compound	space group	case	functional	remark	result	expt.
Sc₃Pd₂Ni	P4/mmm	-	SG4	-	bulk modulus B 121 GPa	-
rocksalt ZrC	-	+3% biaxial strain in the (110) plane	DFT-PBEsol	-	V/N 13 Å^3/atom	unstrained ZrC (Fm-3m): volume 12.98 Å³/atom (298 K, diffraction)
2H-SnS₂	-	+1.5% shear strain between [1-100] and [0001]	r2SCAN+D3(BJ)	-	wavenumber of the lowest-lying optical phonon at the Brillouin zone centre (negative if imaginary) 207.8 cm-1; directionally averaged lattice thermal conductivity κ_L at room temperature 11.54 W/(m·K); 300 K lattice thermal conductivity (LTC) transverse to the c axis 16.24 W/(m·K); isotopically pure lattice thermal conductivity κ_pure at room temperature, averaged over x, y and z 11.79 W/(m·K)	SnS2 (P-3m1): thermal conductivity 3.45 W/(m K) (nanostructure, 16 nm, in the basal plane, 295 K, microfabricated thermoelectric measurement platform)
rocksalt CaO	Fm3̄m	+5.4% shear strain between [110] and [001]	r2SCAN+D4	-	wavenumber of the lowest-lying optical phonon at the Brillouin zone centre (negative if imaginary) 282.6 cm-1; mean clamped-ion dielectric constant 3.533; long-wavelength refractive index n_∞ averaged over polarisation directions 1.880	unstrained CaO (Fm-3m): electronic permittivity 3.4 (from n squared), refractive index 1.837 (single crystal, at 589 nm, 298 K)
Cu2CdSiSe2Te2	C2	-	DFT (LDA)	-	E_form -0.2 eV/atom	-
CrVO4-type GaPO4	Cmcm	-	DFT-PBEsol	without LO-TO splitting	top zone-centre optical mode 1143 cm-1	-
TaIr	I4₁/amd	-	r2SCAN-L	-	V/N 16 Å^3/atom	TaIr (Pmma): volume 15.47 Å³/atom (diffraction)
Li₃UO₄	I4/mmm	-	DFT-HSE06	-	calculated E_gap 3.4 eV	-
Ba6SrCa2Zn3	Cmm2	-	PET-OMAD-S (machine-learned potential)	-	E_form -0.1 eV/atom	-
MnS₂	R3̄m	-	rVV10	-	DOS near E_F (about ±0.4 eV) 0.359 states/eV per atom; spin polarisation in the vicinity of the Fermi level -23.61 %; maximum site-projected spin moment 2.832 μ_B	MnS2 (Pa-3): ordered moment 5 μB (for Mn, 4.2 K)
SrAg₂Te₂	P3̄m1	-	mBEEF	-	V/N 30 Å^3/atom	-
Sn₃InO	Pm3̄m	+1% biaxial strain in the (001) plane	DFT-r2SCAN	-	crystallographic density D_x 6.930 g/cc; average distance from each atom to its closest neighbor 2.638 Å; distance from tin to the closest atom in its first coordination shell 2.415 Å; longest Sn–neighbour distance in the first coordination sphere 2.458 Å; (001) out-of-plane strain -0.779 %	-
Y₃Au₂Si	P4/mmm	-	DFT-PBEsol	without LO-TO splitting	top zone-centre optical mode 241 cm-1	-
Ba₂TeSe₂S	P1	-	optB88-vdW	-	E_form -1.5 eV/atom	-
HfTiSe₄	P2₁	-	SevenNet-0+D3(BJ) (machine-learned potential)	-	G_H 23.05 GPa; isotropic Young's modulus in the Voigt–Reuss–Hill (VRH) scheme 61.19 GPa; frequency of the highest optical mode at Γ in the computed cell 227.9 cm-1; HfSe₂–TiSe₂ mixing energy (P21/c endmembers as reference) 11.13 meV per atom; polycrystalline Poisson's ratio ν (Hill average) 0.327; polycrystalline longitudinal elastic wave velocity v_l 3.543 km/s	-
Zn₂PtAg	P4/mmm	-	DFT-r2SCAN	-	intrinsic resistivity at 300 K 5 μΩ-cm	-
NaRbBi₂Se₄	C2	on the lattice of NaRbBi2S4	DFT-PBEsol	without LO-TO splitting	top zone-centre optical mode 196 cm-1	-
WCoPt	Imm2	-	HISS	-	DOS near E_F (about ±0.2 eV) 0.415 states/eV per atom; Fermi-surface average of v_F 7.103 10⁵ m/s	-
CdAl₄P₄Te	R3m	-	LAK	-	calculated E_gap 0.8 eV	-
Mg2Sc6C	Fm-3m	-	DFT-HSE06	-	DOS near E_F (about ±0.2 eV) 0.501 states/eV per atom	-
SrZn2Y	Fm-3m	-	TPSS	-	DOS near E_F (about ±0.2 eV) 0.721 states/eV per atom; Fermi-surface average of v_F 4.302 10⁵ m/s	-
MgZnSSe	P4̄m2	+1% biaxial strain in the (001) plane	r2SCAN+D4	-	ε(0) 8	-
AgCuHgSiTe₄	I4̄	-	HSEsol	-	V/N 29 Å^3/atom	-
CdBe₃S₃Se	Pmm2	+1.5% uniaxial strain along [100]	MACE-MPA-0 (machine-learned potential)	-	V/N 18 Å^3/atom	-